Calculated properties

At the PET-OMat-S+D3(BJ) (machine-learned potential) level, ordered Cd0.5Zn0.5O (P3m1) (10 GPa) shows an average volume per atom of 13 Å³ per atom. According to DFT-PBEsol, SnPb3S4 (Cmmm) (at 4 GPa) has a maximum first-shell S–neighbour separation r_max of 2.912 angstrom and a ΔV/V0 of -5.791 %. At the revTPSS level, LaScB2S6 (R-3) (on the lattice of LuScB2S6) (remark: doubtful: the result may have an error that comes from the set-up or the analysis) shows a calculated energy band gap of 2.0 eV. At the DFT-PBEsol level, 4H-zinc sulfide (P63mc) (under +1.5% shear between [11-20] and [1-100]) shows an εs of 9. When unstrained ZnS (phase not stated) is measured, the static permittivity is 8 (polycrystal, Irtran 2, at 8.5-12 GHz). At the PBE+U level, intermetallic LiEuIr (Pnma) shows an average volume per atom of 21 Å³ per atom. At the PW91 level, hafnium molybdenum chromium nitride (Hf3Mo2CrN6) (P3m1) (remark: not the ground state) shows a net magnetization of 0.2 μ_B/atom. According to SevenNet-l3i5 (machine-learned potential), BrMg2P (P3m1) (ε_biax = -3.6% in the (0001) plane) has an average volume per atom of 22 Å³ per atom. According to DFT (r2SCAN), scandium gallium aluminum nitride (Sc3GaAl2N6) (Cm) has a ⟨d⟩ from the Ga site to its 4 NNs of 2.011 angstrom. At the DFT (r2SCAN) level, Ta (Fm-3m) shows an average volume per atom of 19 Å³ per atom. Measurements on Ta (P-421m) find a volume of 18.41 Å³/atom (diffraction). At the DFT (r2SCAN) level, niobium pentoxide (Pbam) (+1% [010] uniaxial strain, lateral dimensions fixed) shows a mean nearest-neighbor separation of 1.847 angstrom, a d_min(Nb–first shell) of 1.794 angstrom and a maximum first-shell Nb–neighbour separation r_max of 2.106 angstrom. At the DFT-PBEsol level, sodium gallium telluride (NaGaTe2) (I4/mcm) (remark: without LO-TO splitting) shows an ω_max(Γ) of 229 cm-1. At the PBE+D3(BJ) level, 3C-silicon carbide (F-43m) shows a calculated Eg (direct) of 4.543 eV. Experimentally, it has a smallest direct gap of 6.0 eV (3C, 298 K). At the DFT-PBEsol level, InGa2AlP4 (Amm2) (-3% biaxial strain in the (100) plane, other dimensions held) shows a calculated energy band gap of 1.1 eV. According to DFT-PBE, MnFeCo6Si8 (R3) has a density of electronic states g(E) within roughly 0.4 eV on either side of the Fermi level of 0.599 states/eV per atom, a degree of spin polarisation around EF of -25.84 % and a largest local magnetic moment (spin contribution) of 0.512 μB. At the SevenNet-l3i5 (machine-learned potential) level, ordered In0.8Ga0.2P0.8As0.2 (Cm) (ε_biax = -1% in the (001) plane) shows an average volume per atom of 26 Å³ per atom. According to PET-MAD-S 1.6 (machine-learned potential), ordered Sn0.0625Ge0.1875Si0.75 (R3m) (ε_biax = -0.75% in the (0001) plane) has an average volume per atom of 21 Å³ per atom.